DFT results

At the r²SCAN level, hexagonal MnFe$_6$Ge$_6$ (P6/mmm) (remark: doubtful) shows a bulk modulus of 126 GPa.

According to HISS, the (10-10) trigonal WTiC$_2$ surface (P31m) (5.9 Å thick film) has a mean density of states in a window of roughly ±0.2 eV centred on E$_F$ of 0.340 states/eV per atom.

At the HSE level, a (100) film of Ba3Al2GeSi (about 11 Å thick (on the ordered crystal's own axes), with Cd for the outermost Al) shows a mean density of states in a window of roughly ±0.2 eV centred on E$_F$ of 0.489 states/eV per atom.

At the GGA-PBEsol level, a neutral O vacancy ($\mathrm{V_{O}}$) (site 2 of 8) in monoclinic CdZnGeO$_4$ (Cm) (vs. pure elements, 28 atoms/cell) (remark: doubtful: the cell isn't fully relaxed) shows an E$_f$ of 3.09 eV.

According to r²SCAN, P substituting for Sb ($\mathrm{P_{Sb}}$) (site 2 of 4) in triclinic In$_5$AlAs$_2$Sb$_4$ (P1) (1 out of 12) has a substitution energy of -0.24 eV.

At the r²SCAN level, the (10-10) hexagonal Sc$_3$RhAl$_3$Sn$_2$ surface (P-62m) (12.0 Å thick film) shows a surface energy σ of 1.12 J m⁻².

According to r²SCAN+SOC, the (1 0 0) tetragonal Pd$_5$Cu$_2$Sb surface (I4/mmm) (4.0 Å thick film) has a workfunction of 4.72 eV.

At the WC level, the (100) surface of LaSc2Rh9 (C2/m) (8.4 Å film) shows a mean density of states in a window of roughly ±0.2 eV centred on E$_F$ of 1.041 states/eV per atom.

According to vdW-DF-cx, the (1 0 0) tetragonal Ta$_6$CrRu surface (I4/mmm) (4.5 Å thick film) has a computed E$_{gap}$ of 0.00 eV.

According to r²SCAN, monoclinic MgCd$_2$HgTe$_4$ (Pm) has a lattice parameter a of 7.974 Å, a lattice parameter b of 4.647 Å and a cell length c of 7.987 Å.

According to optB88-vdW, a neutral Ir-on-Sc antisite ($\mathrm{Ir_{Sc}}$) (site 2 of 3) in monoclinic Sc$_5$Ir$_6$Sn (C2/m) (24-atom host supercell) has a mean density of states in a window of roughly ±0.4 eV centred on E$_F$ of 0.473 states/eV per atom.

At the r²SCAN level, the (0 0 1) tetragonal Sc$_2$FeAl$_4$Ge$_2$ surface (I4/mmm) (9.4 Å thick film) shows a surface energy σ of 0.86 J m⁻².

At the GGA-PBEsol level, hexagonal Zr$_5$CdPb$_3$ (P6$_3$/mcm) shows a computed E$_{gap}$ of 0.00 eV.

At the HSE level, monoclinic Mg$_3$SnSSe$_3$ (Cm) shows a computed E$_{gap}$ of 1.40 eV.

At the BEEF-vdW level, Cr substituting for Zn ($\mathrm{Cr_{Zn}}$) in stannite-type Cu$_2$ZnSiTe$_4$ (1 out of 4) shows a total spin magnetic moment of the cell of 3.997 μB and a largest single-site spin moment (m$_{max}$) of 3.729 μB.

At the r²SCAN level, rhombohedral Na$_4$AgCl$_5$ (R-3m) shows an electron effective mass m* of 0.50 m₀.

At the HSE level, the neutral O self-interstitial ($\mathrm{O_{i}}$) in trigonal K$_3$TiTa$_2$O$_9$ (P-3m1) (30-atom host supercell) shows a mean density of states in a window of roughly ±0.4 eV centred on E$_F$ of 0.168 states/eV per atom.

At the r²SCAN+rVV10+SOC level, the (010) surface of SrTaF7 (P21/m) (3.6 Å film) shows an E$_{vac}$ − E$_{VBM}$ of 9.23 eV.

At the GGA-PBEsol level, Mn substituting for Ni ($\mathrm{Mn_{Ni}}$) (site 4 of 4) in trigonal Ru$_4$IrNi$_2$ (P3m1) (Mn doping level: 6.25%) shows a mean density of states in a window of roughly ±0.4 eV centred on E$_F$ of 1.117 states/eV per atom, a spin polarization around the Fermi energy of 2.05 %, a total spin magnetic moment of the cell of 1.692 μB and a largest single-site spin moment (m$_{max}$) of 2.310 μB.

At the GGA-PBEsol level, a neutral B-on-Ni antisite ($\mathrm{B_{Ni}}$) in hexagonal Hf$_3$Rh$_3$Ni$_2$B (P-62m) (vs. pure elements, 27 atoms/cell) shows an E$_f$ of 0.67 eV.

At the r²SCAN level, Ga substituting for In ($\mathrm{Ga_{In}}$) in tetragonal Lu$_2$Ni$_2$In (P4/mbm) (1 out of 6) shows a mean density of states in a window of roughly ±0.4 eV centred on E$_F$ of 0.645 states/eV per atom.

At the GGA-PBEsol level, the (110) surface of Hf2MnIr (P4/mmm) (4.5 Å film) shows a computed E$_{gap}$ of 0.00 eV.

According to HSEsol, Sb substituting for Al ($\mathrm{Sb_{Al}}$) in TiSi2-type RuAl$_2$ (1 out of 16) (remark: doubtful: the moment doesn't fit the electron count, so bands are partly filled on this k-mesh) has a computed largest energy gap near the Fermi level of 0.275 eV, a computed energy of the lowest unoccupied state relative to the highest occupied state of 0.000 eV, a total spin magnetic moment of the cell of 1.25 μB and a largest single-site spin moment (m$_{max}$) of 0.272 μB. In the lab, undoped RuAl2 (Fddd) shows a band gap of 0.3 eV (polycrystal, 95% dense, Arrhenius fit of resistivity above 500 K).

At the HSE level, the (11-20) hexagonal CaZnPH surface (P6$_3$mc) (6.0 Å thick film) shows an electron affinity χ of 2.83 eV.

At the HSE level, the (1 1 0) tetragonal Ru$_2$Co$_2$CuAl$_5$ surface (P4/mmm) (8.4 Å thick film) shows a workfunction of 4.82 eV.

At the SOGGA level, hexagonal V$_2$RhC (P6$_3$/mmc) (remark: doubtful: it includes the strain energy of another functional's geometry) shows a ΔE$_f$ of -0.53 eV/atom.

At the HSE level, a Ca substitutional on Na in Fr2NaAlCl6 (Fm-3m) (substitution level 1/4) shows a substitution energy of 0.84 eV.

According to BEEF-vdW, the (1 0 0) monoclinic Sr$_4$SbBr$_5$ surface (C2/m) (9.2 Å thick film) has an E$_{vac}$ − E$_{VBM}$ of 3.98 eV.

At the HSE level, the (1 0 0) orthorhombic TaNbWSi$_6$ surface (Fmm2) (4.6 Å thick film) shows a computed E$_{gap}$ of 0.00 eV.

At the revTPSS level, a two-dimensional crystal of Sc$_2$As$_2$STe$_5$ (remark: doubtful) shows an E$_{vac}$ − E$_{VBM}$ of 4.84 eV.

At the revM11 level, N substituting for As ($\mathrm{N_{As}}$) in tetragonal Ga$_4$PAs$_2$Sb (P-4m2) (1 out of 8) shows a computed largest energy gap near the Fermi level of 4.668 eV and a computed energy of the lowest unoccupied state relative to the highest occupied state of 4.668 eV.

At the HSEsol level, Be substituting for Cu (4-fold site) in Cu4O3 (I41/amd) (12.5% Be) shows a mean density of states in a window of roughly ±0.4 eV centred on E$_F$ of 0.000 states/eV per atom, a total spin magnetic moment of the cell of 3 μB and a largest single-site spin moment (m$_{max}$) of 0.716 μB.